Fe2WTiNaAsTe2 (space group P3m1, #156), temperature: 300 by Boltzmann equation in PET-MAD, on a structure that the potential relaxed and DFT didn't => relative coherence contribution to the lattice thermal conductivity at 300 K (BTE, machine-learned potential) 2.27 %, proportion of heat-carrying phonon scattering due to 4-phonon interactions at 300 K (Peierls-Boltzmann equation, machine-learning force field) 5.8 %, phonon mean free path at 50% cumulative lattice thermal conductivity at 300 K (BTE, machine-learning potential) 23.3 nm, κph(300 K) along a from Boltzmann transport with a machine-learned force field 6.11 W m-1 K-1, κ_lat along the b axis at 300 K from the phonon Boltzmann equation with a machine-learned potential 6.11 W m-1 K-1, κL along c at 300 K (MLIP-BTE) 0.90 W m-1 K-1
AlZn2O2N (space group Cmc2_1, #36), temperature: 300, grain: 20 by Boltzmann equation in PET-MAD, on a structure that the potential relaxed and DFT didn't => relative coherence contribution to the lattice thermal conductivity at 300 K (BTE, machine-learned potential) 0.65 %, proportion of heat-carrying phonon scattering due to 4-phonon interactions at 300 K (Peierls-Boltzmann equation, machine-learning force field) 6.1 %, phonon mean free path at 50% cumulative lattice thermal conductivity at 300 K (BTE, machine-learning potential) 185.8 nm, κph(300 K) along a from Boltzmann transport with a machine-learned force field 23.12 W m-1 K-1, κ_lat along the b axis at 300 K from the phonon Boltzmann equation with a machine-learned potential 28.63 W m-1 K-1, κL along c at 300 K (MLIP-BTE) 27.79 W m-1 K-1
PdCuO2 (space group I4_122, #98), temperature: 300 by Boltzmann equation in PET-MAD, on a structure that the potential relaxed and DFT didn't => relative coherence contribution to the lattice thermal conductivity at 300 K (BTE, machine-learned potential) 1.00 %, proportion of heat-carrying phonon scattering due to 4-phonon interactions at 300 K (Peierls-Boltzmann equation, machine-learning force field) 12.0 %, phonon mean free path at 50% cumulative lattice thermal conductivity at 300 K (BTE, machine-learning potential) 115.6 nm, κph(300 K) along a from Boltzmann transport with a machine-learned force field 33.27 W m-1 K-1, κ_lat along the b axis at 300 K from the phonon Boltzmann equation with a machine-learned potential 33.27 W m-1 K-1, κL along c at 300 K (MLIP-BTE) 33.92 W m-1 K-1
CuScSe2 (space group P3m1), temperature: 300 by Boltzmann equation in PET-MAD, on a structure that the potential relaxed and DFT didn't => relative coherence contribution to the lattice thermal conductivity at 300 K (BTE, machine-learned potential) 3.33 %, proportion of heat-carrying phonon scattering due to 4-phonon interactions at 300 K (Peierls-Boltzmann equation, machine-learning force field) 9.3 %, phonon mean free path at 50% cumulative lattice thermal conductivity at 300 K (BTE, machine-learning potential) 49.0 nm, κph(300 K) along a from Boltzmann transport with a machine-learned force field 4.46 W m-1 K-1, κ_lat along the b axis at 300 K from the phonon Boltzmann equation with a machine-learned potential 4.46 W m-1 K-1, κL along c at 300 K (MLIP-BTE) 3.01 W m-1 K-1
HfAl2Sr2GeB2O12 (space group P-3, #147), temperature: 300 by Boltzmann equation in PET-MAD, on a structure that the potential relaxed and DFT didn't => relative coherence contribution to the lattice thermal conductivity at 300 K (BTE, machine-learned potential) 15.37 %, proportion of heat-carrying phonon scattering due to 4-phonon interactions at 300 K (Peierls-Boltzmann equation, machine-learning force field) 13.9 %, phonon mean free path at 50% cumulative lattice thermal conductivity at 300 K (BTE, machine-learning potential) 6.2 nm, κph(300 K) along a from Boltzmann transport with a machine-learned force field 3.84 W m-1 K-1, κ_lat along the b axis at 300 K from the phonon Boltzmann equation with a machine-learned potential 3.84 W m-1 K-1, κL along c at 300 K (MLIP-BTE) 1.37 W m-1 K-1
Pt3SrS4 (space group Pm-3n, #223), temperature: 300 by Boltzmann equation in PET-MAD, on a structure that the potential relaxed and DFT didn't => relative coherence contribution to the lattice thermal conductivity at 300 K (BTE, machine-learned potential) 19.02 %, proportion of heat-carrying phonon scattering due to 4-phonon interactions at 300 K (Peierls-Boltzmann equation, machine-learning force field) 23.2 %, phonon mean free path at 50% cumulative lattice thermal conductivity at 300 K (BTE, machine-learning potential) 4.3 nm, κph(300 K) along a from Boltzmann transport with a machine-learned force field 2.16 W m-1 K-1, κ_lat along the b axis at 300 K from the phonon Boltzmann equation with a machine-learned potential 2.16 W m-1 K-1, κL along c at 300 K (MLIP-BTE) 2.16 W m-1 K-1
Zn3P2O8 (space group P2_1/c, #14), temperature: 300 by Boltzmann equation in PET-MAD, on a structure that the potential relaxed and DFT didn't => relative coherence contribution to the lattice thermal conductivity at 300 K (BTE, machine-learned potential) 44.00 %, proportion of heat-carrying phonon scattering due to 4-phonon interactions at 300 K (Peierls-Boltzmann equation, machine-learning force field) 11.4 %, phonon mean free path at 50% cumulative lattice thermal conductivity at 300 K (BTE, machine-learning potential) 8.7 nm, κph(300 K) along a from Boltzmann transport with a machine-learned force field 1.23 W m-1 K-1, κ_lat along the b axis at 300 K from the phonon Boltzmann equation with a machine-learned potential 1.28 W m-1 K-1, κL along c at 300 K (MLIP-BTE) 1.47 W m-1 K-1
BeAl2GeN4 (space group I-42m), temperature: 300 by Boltzmann equation in PET-MAD, on a structure that the potential relaxed and DFT didn't => relative coherence contribution to the lattice thermal conductivity at 300 K (BTE, machine-learned potential) 0.18 %, proportion of heat-carrying phonon scattering due to 4-phonon interactions at 300 K (Peierls-Boltzmann equation, machine-learning force field) 1.6 %, phonon mean free path at 50% cumulative lattice thermal conductivity at 300 K (BTE, machine-learning potential) 208.4 nm, κph(300 K) along a from Boltzmann transport with a machine-learned force field 91.84 W m-1 K-1, κ_lat along the b axis at 300 K from the phonon Boltzmann equation with a machine-learned potential 91.84 W m-1 K-1, κL along c at 300 K (MLIP-BTE) 84.59 W m-1 K-1
Au4HgMgO8 (space group P2/c, #13), temperature: 300 by Boltzmann equation in PET-MAD, on a structure that the potential relaxed and DFT didn't => relative coherence contribution to the lattice thermal conductivity at 300 K (BTE, machine-learned potential) 19.46 %, proportion of heat-carrying phonon scattering due to 4-phonon interactions at 300 K (Peierls-Boltzmann equation, machine-learning force field) 13.3 %, phonon mean free path at 50% cumulative lattice thermal conductivity at 300 K (BTE, machine-learning potential) 7.9 nm, κph(300 K) along a from Boltzmann transport with a machine-learned force field 2.18 W m-1 K-1, κ_lat along the b axis at 300 K from the phonon Boltzmann equation with a machine-learned potential 2.06 W m-1 K-1, κL along c at 300 K (MLIP-BTE) 2.12 W m-1 K-1
K2CdZnP2 (space group Pmma), temperature: 300 by Boltzmann equation in PET-MAD, on a structure that the potential relaxed and DFT didn't => relative coherence contribution to the lattice thermal conductivity at 300 K (BTE, machine-learned potential) 3.14 %, proportion of heat-carrying phonon scattering due to 4-phonon interactions at 300 K (Peierls-Boltzmann equation, machine-learning force field) 14.9 %, phonon mean free path at 50% cumulative lattice thermal conductivity at 300 K (BTE, machine-learning potential) 19.6 nm, κph(300 K) along a from Boltzmann transport with a machine-learned force field 1.59 W m-1 K-1, κ_lat along the b axis at 300 K from the phonon Boltzmann equation with a machine-learned potential 4.84 W m-1 K-1, κL along c at 300 K (MLIP-BTE) 4.18 W m-1 K-1
Os3Ge4P3 (space group Im-3m, #229), temperature: 300 by Boltzmann equation in PET-MAD, on a structure that the potential relaxed and DFT didn't => relative coherence contribution to the lattice thermal conductivity at 300 K (BTE, machine-learned potential) 4.59 %, proportion of heat-carrying phonon scattering due to 4-phonon interactions at 300 K (Peierls-Boltzmann equation, machine-learning force field) 4.0 %, phonon mean free path at 50% cumulative lattice thermal conductivity at 300 K (BTE, machine-learning potential) 38.1 nm, κph(300 K) along a from Boltzmann transport with a machine-learned force field 7.87 W m-1 K-1, κ_lat along the b axis at 300 K from the phonon Boltzmann equation with a machine-learned potential 7.87 W m-1 K-1, κL along c at 300 K (MLIP-BTE) 7.87 W m-1 K-1
Ni2NaO4 (space group P2_1/m, #11), temperature: 300 by Boltzmann equation in PET-OMat, on a structure that the potential relaxed and DFT didn't => relative coherence contribution to the lattice thermal conductivity at 300 K (BTE, machine-learned potential) 4.20 %, proportion of heat-carrying phonon scattering due to 4-phonon interactions at 300 K (Peierls-Boltzmann equation, machine-learning force field) 7.7 %, phonon mean free path at 50% cumulative lattice thermal conductivity at 300 K (BTE, machine-learning potential) 12.8 nm, κph(300 K) along a from Boltzmann transport with a machine-learned force field 10.75 W m-1 K-1, κ_lat along the b axis at 300 K from the phonon Boltzmann equation with a machine-learned potential 15.81 W m-1 K-1, κL along c at 300 K (MLIP-BTE) 3.14 W m-1 K-1
Mn4HgBa6O15 (space group R32, #155), temperature: 300 by Boltzmann equation in PET-OMat, on a structure that the potential relaxed and DFT didn't => relative coherence contribution to the lattice thermal conductivity at 300 K (BTE, machine-learned potential) 37.22 %, proportion of heat-carrying phonon scattering due to 4-phonon interactions at 300 K (Peierls-Boltzmann equation, machine-learning force field) 13.2 %, phonon mean free path at 50% cumulative lattice thermal conductivity at 300 K (BTE, machine-learning potential) 9.6 nm, κph(300 K) along a from Boltzmann transport with a machine-learned force field 0.94 W m-1 K-1, κ_lat along the b axis at 300 K from the phonon Boltzmann equation with a machine-learned potential 0.94 W m-1 K-1, κL along c at 300 K (MLIP-BTE) 1.57 W m-1 K-1
CuPbTlSiO4 (space group P-1, #2), temperature: 300 by Boltzmann equation in PET-MAD, on a structure that the potential relaxed and DFT didn't => relative coherence contribution to the lattice thermal conductivity at 300 K (BTE, machine-learned potential) 43.10 %, proportion of heat-carrying phonon scattering due to 4-phonon interactions at 300 K (Peierls-Boltzmann equation, machine-learning force field) 17.1 %, phonon mean free path at 50% cumulative lattice thermal conductivity at 300 K (BTE, machine-learning potential) 7.8 nm, κph(300 K) along a from Boltzmann transport with a machine-learned force field 0.61 W m-1 K-1, κ_lat along the b axis at 300 K from the phonon Boltzmann equation with a machine-learned potential 0.55 W m-1 K-1, κL along c at 300 K (MLIP-BTE) 0.42 W m-1 K-1
LiGaO2 (space group R-3m), temperature: 300 by Boltzmann equation in PET-MAD, on a structure that the potential relaxed and DFT didn't => relative coherence contribution to the lattice thermal conductivity at 300 K (BTE, machine-learned potential) 4.27 %, proportion of heat-carrying phonon scattering due to 4-phonon interactions at 300 K (Peierls-Boltzmann equation, machine-learning force field) 9.4 %, phonon mean free path at 50% cumulative lattice thermal conductivity at 300 K (BTE, machine-learning potential) 15.4 nm, κph(300 K) along a from Boltzmann transport with a machine-learned force field 12.03 W m-1 K-1, κ_lat along the b axis at 300 K from the phonon Boltzmann equation with a machine-learned potential 12.03 W m-1 K-1, κL along c at 300 K (MLIP-BTE) 5.65 W m-1 K-1; vs measured: LiGaO2 (Pna21): thermal conductivity 17 W/(m K) (single crystal, 295 K, 3-omega)
Ir2VLuSb2 (space group P-4m2, #115), temperature: 300 by Boltzmann equation in PET-MAD, on a structure that the potential relaxed and DFT didn't => relative coherence contribution to the lattice thermal conductivity at 300 K (BTE, machine-learned potential) 2.94 %, proportion of heat-carrying phonon scattering due to 4-phonon interactions at 300 K (Peierls-Boltzmann equation, machine-learning force field) 11.8 %, phonon mean free path at 50% cumulative lattice thermal conductivity at 300 K (BTE, machine-learning potential) 20.0 nm, κph(300 K) along a from Boltzmann transport with a machine-learned force field 3.88 W m-1 K-1, κ_lat along the b axis at 300 K from the phonon Boltzmann equation with a machine-learned potential 3.88 W m-1 K-1, κL along c at 300 K (MLIP-BTE) 2.52 W m-1 K-1
CsKTiMoN4 (space group Pca21), temperature: 300 by Boltzmann equation in PET-MAD, on a structure that the potential relaxed and DFT didn't => relative coherence contribution to the lattice thermal conductivity at 300 K (BTE, machine-learned potential) 58.55 %, proportion of heat-carrying phonon scattering due to 4-phonon interactions at 300 K (Peierls-Boltzmann equation, machine-learning force field) 16.8 %, phonon mean free path at 50% cumulative lattice thermal conductivity at 300 K (BTE, machine-learning potential) 1.6 nm, κph(300 K) along a from Boltzmann transport with a machine-learned force field 1.35 W m-1 K-1, κ_lat along the b axis at 300 K from the phonon Boltzmann equation with a machine-learned potential 1.38 W m-1 K-1, κL along c at 300 K (MLIP-BTE) 1.31 W m-1 K-1
Mo3Mg2SrO12 (space group R-3c, #167), temperature: 300 by Boltzmann equation in PET-MAD, on a structure that the potential relaxed and DFT didn't => relative coherence contribution to the lattice thermal conductivity at 300 K (BTE, machine-learned potential) 49.93 %, proportion of heat-carrying phonon scattering due to 4-phonon interactions at 300 K (Peierls-Boltzmann equation, machine-learning force field) 28.1 %, phonon mean free path at 50% cumulative lattice thermal conductivity at 300 K (BTE, machine-learning potential) 2.2 nm, κph(300 K) along a from Boltzmann transport with a machine-learned force field 1.14 W m-1 K-1, κ_lat along the b axis at 300 K from the phonon Boltzmann equation with a machine-learned potential 1.14 W m-1 K-1, κL along c at 300 K (MLIP-BTE) 1.14 W m-1 K-1
WMgOF5 (space group P4/mmm, #123), temperature: 300 by Boltzmann equation in PET-MAD, on a structure that the potential relaxed and DFT didn't => relative coherence contribution to the lattice thermal conductivity at 300 K (BTE, machine-learned potential) 5.59 %, proportion of heat-carrying phonon scattering due to 4-phonon interactions at 300 K (Peierls-Boltzmann equation, machine-learning force field) 17.1 %, phonon mean free path at 50% cumulative lattice thermal conductivity at 300 K (BTE, machine-learning potential) 8.3 nm, κph(300 K) along a from Boltzmann transport with a machine-learned force field 4.14 W m-1 K-1, κ_lat along the b axis at 300 K from the phonon Boltzmann equation with a machine-learned potential 4.14 W m-1 K-1, κL along c at 300 K (MLIP-BTE) 11.02 W m-1 K-1
LuBN2 (space group R-3c, #167), temperature: 300 by Boltzmann equation in PET-MAD, on a structure that the potential relaxed and DFT didn't => relative coherence contribution to the lattice thermal conductivity at 300 K (BTE, machine-learned potential) 8.16 %, proportion of heat-carrying phonon scattering due to 4-phonon interactions at 300 K (Peierls-Boltzmann equation, machine-learning force field) 5.2 %, phonon mean free path at 50% cumulative lattice thermal conductivity at 300 K (BTE, machine-learning potential) 32.4 nm, κph(300 K) along a from Boltzmann transport with a machine-learned force field 4.30 W m-1 K-1, κ_lat along the b axis at 300 K from the phonon Boltzmann equation with a machine-learned potential 4.30 W m-1 K-1, κL along c at 300 K (MLIP-BTE) 5.43 W m-1 K-1
La2O2Se (space group P-3m1, #164), temperature: 300, grain: 50 by Boltzmann equation in PET-MAD, on a structure that the potential relaxed and DFT didn't => relative coherence contribution to the lattice thermal conductivity at 300 K (BTE, machine-learned potential) 1.34 %, proportion of heat-carrying phonon scattering due to 4-phonon interactions at 300 K (Peierls-Boltzmann equation, machine-learning force field) 6.1 %, phonon mean free path at 50% cumulative lattice thermal conductivity at 300 K (BTE, machine-learning potential) 34.5 nm, κph(300 K) along a from Boltzmann transport with a machine-learned force field 8.76 W m-1 K-1, κ_lat along the b axis at 300 K from the phonon Boltzmann equation with a machine-learned potential 8.76 W m-1 K-1, κL along c at 300 K (MLIP-BTE) 7.27 W m-1 K-1
Be2SiO4 (space group I-42d, #122), temperature: 300 by Boltzmann equation in PET-MAD, on a structure that the potential relaxed and DFT didn't => relative coherence contribution to the lattice thermal conductivity at 300 K (BTE, machine-learned potential) 0.93 %, proportion of heat-carrying phonon scattering due to 4-phonon interactions at 300 K (Peierls-Boltzmann equation, machine-learning force field) 1.9 %, phonon mean free path at 50% cumulative lattice thermal conductivity at 300 K (BTE, machine-learning potential) 126.1 nm, κph(300 K) along a from Boltzmann transport with a machine-learned force field 89.63 W m-1 K-1, κ_lat along the b axis at 300 K from the phonon Boltzmann equation with a machine-learned potential 89.63 W m-1 K-1, κL along c at 300 K (MLIP-BTE) 88.56 W m-1 K-1
YSi8O (space group R-3m, #166), temperature: 300 by Boltzmann equation in PET-MAD, on a structure that the potential relaxed and DFT didn't => relative coherence contribution to the lattice thermal conductivity at 300 K (BTE, machine-learned potential) 2.47 %, proportion of heat-carrying phonon scattering due to 4-phonon interactions at 300 K (Peierls-Boltzmann equation, machine-learning force field) 6.2 %, phonon mean free path at 50% cumulative lattice thermal conductivity at 300 K (BTE, machine-learning potential) 60.4 nm, κph(300 K) along a from Boltzmann transport with a machine-learned force field 37.79 W m-1 K-1, κ_lat along the b axis at 300 K from the phonon Boltzmann equation with a machine-learned potential 37.79 W m-1 K-1, κL along c at 300 K (MLIP-BTE) 12.82 W m-1 K-1
Li4BaYAgCdSb4 (space group P3m1), temperature: 300 by Boltzmann equation in PET-MAD, on a structure that the potential relaxed and DFT didn't => relative coherence contribution to the lattice thermal conductivity at 300 K (BTE, machine-learned potential) 18.26 %, proportion of heat-carrying phonon scattering due to 4-phonon interactions at 300 K (Peierls-Boltzmann equation, machine-learning force field) 12.5 %, phonon mean free path at 50% cumulative lattice thermal conductivity at 300 K (BTE, machine-learning potential) 16.3 nm, κph(300 K) along a from Boltzmann transport with a machine-learned force field 1.09 W m-1 K-1, κ_lat along the b axis at 300 K from the phonon Boltzmann equation with a machine-learned potential 1.09 W m-1 K-1, κL along c at 300 K (MLIP-BTE) 0.75 W m-1 K-1